Calculated properties

K2MgHf2Se6 (space group C2/m)
functional: HSE
calculated electronic band gap: 2.1 eV

MgMnSnCl6 (space group P-31c)
functional: HSE
calculated electronic band gap: 4.2 eV

RbAuNpTe3 (space group Cmcm)
functional: HSE
calculated electronic band gap: 1.0 eV

HPO3 (space group P21/c)
functional: HSE
calculated electronic band gap: 7.5 eV

Pr2ScRhO6 (space group P21/c)
functional: HSE
remark: 4f levels left out
calculated electronic band gap: 3.6 eV

Ag2MoO4 (space group Fd-3m)
functional: HSE
calculated electronic band gap: 3.6 eV
measured: optical gap = 3.38 eV (the highest of five samples, the lowest being 3.30 eV, at an unstated temperature, by diffuse reflectance, on a powder)

NbHTeS (space group R3m)
functional: HSE
calculated electronic band gap: 1.7 eV

Rh2NbIn (space group P4/mmm)
functional: r²SCAN
calculated electronic band gap: 0.0 eV